DFT results

crystal & space group & case & method & result & measured \\
\hline
monoclinic InAlP$_{2}$ & Cm & - & HSE06 hybrid DFT & theoretical least direct gap 2.36 eV & Al0.5In0.5P (alloy, F-43m): smallest direct gap = 2.69 eV (film, 5 K) \\
orthorhombic Ba$_{6}$ZnSnO$_{2}$ & Amm2 & (011) surface plane & r2SCAN meta-GGA & adsorption energy of whole NH3 in r2SCAN -0.65 eV & - \\